| crystal | space group | case | theory | remark | result | measured |
|---|---|---|---|---|---|---|
| Ta4MoRuC2N4 | Cm | +1% biaxial strain in the (001) plane | DFT-r2SCAN | - | lattice constant a 10.33 Å; lattice constant b 5.871 Å; lattice constant c 5.363 Å; density 11.86 g/cm³; mean distance to the nearest neighbour 2.047 Å; shortest distance from Ru to its first shell of neighbours 2.044 Å | - |
| trigonal Al3B3Sb4As2 | #156 | - | DFT-HSE06 | - | theoretical band gap 0.00 eV | - |
| tetragonal La2SiO2 | #139 | - | DFT-PBEsol | - | formation energy -2.32 eV/atom | - |
| C16H11N3 | P-1 | at 3 GPa | HSE06+D3 | - | volume 8.4 Å³/atom | C16H11N3 (P-1) at ambient pressure: volume = 9.89 Å³/atom (293 K, diffraction) |
| orthorhombic PbSnS2 | #38 | -0.5% (001) biaxial strain | DFT-HSE06 | - | theoretical smallest direct gap 1.302 eV | - |
| rhombohedral Zr5B4 | #166 | - | DFT-r2SCAN | - | density 5.722 g/cm³; mean distance to the nearest neighbour 2.410 Å; lattice constant a 3.488 Å; lattice constant c 41.26 Å; mean distance from the B site to its 6 nearest neighbours 2.443 Å | - |
| baddeleyite TiO2 | - | [010] axis strained by +3%, remaining dimensions unchanged | DFT-r2SCAN | - | energy relative to the unstrained cell 9.778 meV/atom; uniaxial stress, positive in tension 10.79 GPa | - |
| CaO4 | P2/m | - | DFT (LDA) | - | density of states within about 0.2 eV of the Fermi level 0.876 states/eV per atom | - |
| orthorhombic KAsHf2O6 | #38 | P = 9 GPa | DFT-r2SCAN | - | electron effective mass 1.17 m_e | - |
| triclinic C24H15F6O8PS8 | #2 | - | rVV10 | - | volume 11.2 Å³/atom | - |
| monoclinic PbSn4CdSe6 | #10 | - | DFT-r2SCAN | - | mean distance from the Cd site to its 6 nearest neighbours 2.917 Å | - |
| tetragonal SbICl6 | #113 | - | r²SCAN+rVV10 | doubtful | hole mass (harmonic mean over directions) 5.013 m_e | - |